First-principles data

CdGeN2 [I-42d]; HSE; cell volume per atom: 13.0 A^3/atom
ZnInOF3 [Amm2]; r2SCAN+rVV10; cell volume per atom: 12.5 A^3/atom
Be₄TeSe₃ [P-43m]; r2SCAN+rVV10; cell volume per atom: 18.4 A^3/atom
LiMnSe₂ [P-3m1]; r²SCAN; cell volume per atom: 19.0 A^3/atom
Gd2ReMnB4 [P21/m]; r²SCAN; cell volume per atom: 12.8 A^3/atom
copper(I) borate (Cu₃BO₃) [R-3c]; r2SCAN+U; cell volume per atom: 11.8 A^3/atom
Te₈S [C2]; r2SCAN+rVV10; cell volume per atom: 33.1 A^3/atom
Mg₄PdCu [I422]; r²SCAN; cell volume per atom: 18.3 A^3/atom
CdTe₂ [Pbca]; r2SCAN+rVV10; cell volume per atom: 31.1 A^3/atom
V₆SiAs [F4₁32]; r2SCAN+rVV10; cell volume per atom: 12.8 A^3/atom
Rb₃Ba₂W₂O₈(AsO₄) [P2₁]; r2SCAN0; cell volume per atom: 20.9 A^3/atom
lithium iron arsenide (LiFeAs) [P4/nmm]; r²SCAN; cell volume per atom: 15.7 A^3/atom [lab value: volume 14.94 Å³/atom (100 K, diffraction)]